According to rev-vdW-DF2, α-GeS (under uniaxial strain of -2% in the [010] direction) has a volume per atom of 20.8 Å3/atom. When unstrained GeS (Pnma) is measured, the volume is 20.48 Å³/atom (diffraction).

At the SevenNet-0 (machine-learned potential) level, cubic OsMnTi$_{2}$ in Fm$\bar{3}$m (pressure: 6 GPa) shows a minimum optical phonon frequency ω$_{min}$ at the Γ point (imaginary modes negative) of 120.8 cm^-1.

At the DFT (PBE) level, LiSc2Ga2 in P4/mbm (+1.2% biaxial strain in the (100) plane) shows a volume per atom of 19.7 Å3/atom.

According to PBE+D3(BJ), trigonal InNaBr$_{4}$ in P3m1 has a volume per atom of 27.6 Å3/atom. When InNaBr4 (P212121) is measured, the volume is 32.80 Å³/atom (diffraction).